| crystal | symmetry | system | measured | functional | remark | highest Γ-point phonon frequency [cm⁻¹] |
|---|---|---|---|---|---|---|
| ordered AlP0.6As0.4 | R3m | -2.4% biaxial strain in the (0001) plane | - | r2SCAN | without LO-TO splitting | 485 |
| B2AsSb | R3m | - | - | PBEsol | without LO-TO splitting | 679 |
| CuAu-ordered In0.5Ga0.5Sb | - | - | - | r2SCAN | without LO-TO splitting | 205 |
| Ta4Si3GeS4 | I-42m | - | - | r²SCAN+rVV10 | without LO-TO splitting | 484 |
| Sc2Te3 | P2_1/m | - | - | PET-OMat-S (machine-learned potential) | without LO-TO splitting | 259 |
| SO2 | P1 | at 0.5 GPa | SO2 (Aea2) at ambient pressure: highest zone-centre phonon = 1322 cm⁻¹ (infrared absorption) | HSE06+D3 | without LO-TO splitting | 1346 |
| MgZnSn2Sb4 | I-4 | at 4.5 GPa | - | PET-OMat-S (machine-learned potential) | without LO-TO splitting | 299 |
| Lu2Te3 | P2_1/m | - | - | PBEsol | without LO-TO splitting | 162 |
| In5AlN4As2 | P3m1 | - | - | r2SCAN | without LO-TO splitting | 544 |
| Zn3S2Se | Imm2 | - | - | Stillinger-Weber (force field) | without LO-TO splitting | 453 |
| SrSnSO6 | P312 | - | - | vdW-DF2 | without LO-TO splitting | 678 |
| Ni5Cu | P4/mmm | - | - | r2SCAN | without LO-TO splitting | 297 |
| GeBi2Te4 | R-3m | -1.5% uniaxial strain along [0001], other dimensions held | unstrained GeBi2Te4 (R-3m): highest zone-centre phonon = 152 cm⁻¹ (single crystal, 300 K, Raman scattering) | r²SCAN+rVV10 | without LO-TO splitting | 153 |
| Mg3Au2Cu | Cmmm | - | - | PBEsol | without LO-TO splitting | 287 |
| LiAgGa2Te4 | I-4 | +2.4% uniaxial strain along [110] | - | PBEsol | without LO-TO splitting | 319 |
| WRh | Pmma | - | - | PBEsol+SOC | without LO-TO splitting | 224 |
| HgZnSn2As4 | I-4 | on the lattice of HgZnSn2Sb4 | - | PBEsol | without LO-TO splitting | 168 |
| Be2PN3 | Cmc2_1 | - | - | r2SCAN | without LO-TO splitting | 1024 |
| TiP2O6F2 | P-3m1 | - | - | optB88-vdW | doubtful: it relaxed to a cell whose proportions differ from the given one's by over 8%; without LO-TO splitting | 1115 |
| chalcopyrite AgGaSe2 | I-42d | +0.8% uniaxial strain along [110] | unstrained AgGaSe2 (I-42d): highest zone-centre phonon = 254.8 cm⁻¹ (Raman scattering) | HSE06 | without LO-TO splitting | 242 |
| RbScIn2I6 | R3 | on the lattice of RbYIn2I6 | - | r2SCAN | without LO-TO splitting | 186 |
| ordered W2.5Mo0.5Al | P-4m2 | - | - | PBEsol | without LO-TO splitting | 356 |
| Al2B3N5 | Imm2 | -1% biaxial strain in the (001) plane | - | r2SCAN | without LO-TO splitting | 1075 |
| GaAl5Sb6 | Pmm2 | - | - | r2SCAN | without LO-TO splitting | 338 |
| BaO | F-43m | - | BaO (Fm-3m): highest zone-centre phonon = 146 cm⁻¹ (infrared TO mode) | PBEsol | without LO-TO splitting | 270 |
| CsRbCd2P2 | P4mm | -1.6% biaxial strain in the (001) plane | - | r2SCAN | without LO-TO splitting | 254 |
| Ca2Cd2ZnTe5 | R3m | - | - | r2SCAN | without LO-TO splitting | 232 |
| Ni2Ge | P6_3/mmc | - | - | LDA | without LO-TO splitting | 307 |
| AgIn2PS2 | I-4m2 | - | - | PBEsol | without LO-TO splitting | 323 |
| TlSbF4 | C2 | - | - | PBEsol | doubtful: it relaxed to a cell whose proportions differ from the given one's by over 8%; without LO-TO splitting | 473 |
| Sr2AlNbO6 | Fm-3m | +4.5% uniaxial strain along [111] | - | PBEsol | without LO-TO splitting | 809 |
| CoNi3 | R-3m | +1.6% biaxial strain in the (0001) plane | - | MACE-MPA-0 (machine-learned potential) | without LO-TO splitting | 268 |